DFT results

In experiments on TaTe2 (C2/m), the volume is 26.32 Å³/atom (diffraction). r²SCAN+D4 gives 1T'-TaTe$_{2}$ a volume of 27.1 Å³ per atom.

r²SCAN+rVV10 predicts that LiHTeO$_{4}$ (#7) has a volume of 10.6 Å³ per atom.

When BiTe (P-3m1) is measured, the volume is 33.94 Å³/atom (diffraction). DFT-r2SCAN predicts that tsumoite (BiTe) has a volume of 36.3 Å³ per atom.

r²SCAN+rVV10 gives Sr3AlSb2P (Cmce) a volume of 31.6 Å³ per atom.

r²SCAN+rVV10 gives ordered Hg$_{0.375}$Zn$_{0.625}$SnP$_{2}$ (#5) a volume of 23.4 Å³ per atom.

r²SCAN+rVV10 gives CsBiHf$_{2}$S$_{6}$ (#62) a volume of 25.9 Å³ per atom.

DFT-r2SCAN predicts that Ba$_{2}$Be$_{2}$HfO$_{6}$ (#12) has a volume of 13.4 Å³ per atom.

r²SCAN+U+rVV10 predicts that Mn$_{5}$MoO$_{13}$ (#147) has a volume of 12.4 Å³ per atom.

r²SCAN+rVV10 gives ordered Ge$_{0.375}$Si$_{0.625}$ (#51) a volume of 20.9 Å³ per atom.

DFT-HSE06 gives Mg$_{6}$Zn$_{14}$MoTe$_{3}$O$_{32}$ (#5) a volume of 11.1 Å³ per atom.

r²SCAN+rVV10 predicts that KTa3Si6N12 (P-62m) has a volume of 12.2 Å³ per atom.

r²SCAN+rVV10 predicts that LiSrCdAsS (#164) has a volume of 23.1 Å³ per atom.

r²SCAN+rVV10 predicts that Ga$_{37}$As$_{34}$ (#143) has a volume of 22.7 Å³ per atom.

DFT-HSE06 predicts that MgGa$_{2}$SnN$_{4}$ (#121) has a volume of 12.5 Å³ per atom.

rev-vdW-DF2 predicts that Ga2ZrTe4 (R3m) has a volume of 30.2 Å³ per atom.

r²SCAN+rVV10 predicts that InSn$_{2}$Te$_{2}$Br (#11) has a volume of 31.5 Å³ per atom.